Calculated properties

At the GLLB-SC level, Ga2 Hg1 S2 Se2 [C2] (at a pressure of 3 GPa) shows a theoretical band gap of 2.34 eV. According to DFT (LDA), Zr2SSeTe2 [P3m1] (-2% biaxial strain in the (0001) plane) has a theoretical band gap of 0.00 eV. According to r2SCAN+D3(BJ)-ATM, SO2 [P1] (at 2 GPa) has a theoretical band gap of 2.69 eV. According to DFT-HSE06, Ba2 H6 Zn1 [P-3m1] has a theoretical band gap of 2.49 eV. At the AM05 level, Al2 Au1 Zr2 [P4/mbm] shows a theoretical band gap of 0.00 eV. At the DFT-HSE06 level, PrPdSn [P-62m] shows a theoretical band gap of 0.00 eV. At the optPBE-vdW level, Ca2 Sn1 Te3 [C2/m] shows a theoretical band gap of 1.30 eV. According to DD-RSH-CAM, In3AlAs4 [P3m1] (+1.5% biaxial strain in the (0001) plane, other dimensions held) has a theoretical band gap of 0.69 eV. At the DFT-HSE06 level, La1 O6 Pb1 Sb1 [P312] (+2% biaxial strain in (11-20), no Poisson relaxation) shows a theoretical band gap of 3.49 eV. According to DFT-HSE06, Ag1 Sc1 Se2 [R-3m] has a theoretical band gap of 1.88 eV. Experimentally, unstrained O1 Sn1 (P4/nmm) has a band gap of 0.7 eV (indirect, approximate). According to DFT-HSE06, O1 Sn1 [Pmn21] ([100], [001] shear strain component = +1.2%) has a theoretical band gap of 2.08 eV. According to HISS, monoclinic BaCO3 [P21/m] has a theoretical band gap of 7.16 eV. As measured, unstrained As2Se3 (amorphous) has an optical gap of 1.76 eV (298 K, Tauc gap). According to rev-vdW-DF2, As2Se3 [R-3m] (+1.2% biaxial strain in the (0001) plane) (remark: doubtful: the gap is so narrow that the bands may be crossed or inverted) has a theoretical band gap of 0.10 eV. At the DFT-PBEsol level, Cu1 S1 Sb1 [Pnma] shows a theoretical band gap of 0.00 eV. Experiment gives SbF3 (Ama2) at ambient pressure an optical gap of 4.3 eV (UV-vis-NIR absorption edge). At the GW (G₀W₀@PBEsol) level, SbF3 [Ama2] (at 1 GPa) (remark: doubtful: the step to a band edge, which was taken from another method's bands, may not hold here) shows a theoretical band gap of 6.75 eV. According to DFT-HSE06, As1 Ga3 P1 Sb1 [Cm] (using the Al3PAsSb cell parameters) has a theoretical band gap of 1.09 eV. At the LAK level, Cu1 Mo1 Ti1 [P4/nmm] (biaxially strained by -0.75% in the (100) plane) shows a theoretical band gap of 0.00 eV. According to evGW0@PBEsol, Bi1 K2 S4 Y1 [P2/m] (under uniaxial strain of +2.25% in the [100] direction, other dimensions fixed) has a theoretical band gap of 3.22 eV. According to PBEsol+U, Cd5SSe3Te [R3m] (remark: doubtful: differences from other cells or methods may come from unequal k-meshes, smearings or other settings) has a theoretical band gap of 0.00 eV. According to DFT-HSE06, ordered Ga0.5Al0.25In0.25As0.75Sb0.25 [Cm] (biaxially strained by +1% in the (100) plane) has a theoretical band gap of 0.83 eV. According to DFT-PBEsol, CsPbBr3 [I4/mcm] has a theoretical band gap of 1.64 eV. At the r2SCAN-L level, ordered Sc0.2In0.6Ga0.2N [R3m] shows a theoretical band gap of 0.57 eV. At the LAK level, ordered Cs0.5Rb0.5H2N [Pm] (+3% biaxial strain in (001), no Poisson relaxation) shows a theoretical band gap of 2.27 eV. According to mTASK, As2 Mg1 [I4122] ([110], [001] shear strain component = +5.4%) has a theoretical band gap of 2.02 eV.